DFT results

Q: What does r2SCAN+rVV10 give for MnCuGa in P63/mmc?
A: The volume is 13.6 Å³/atom.

Task: estimate the DFT-r2SCAN result for kesterite Cu2ZnSnSe4 in I-4.
Answer: volume 23.1 Å³/atom
In experiments on Cu2ZnSnSe4 (I-42m), the volume is 22.93 Å³/atom (diffraction).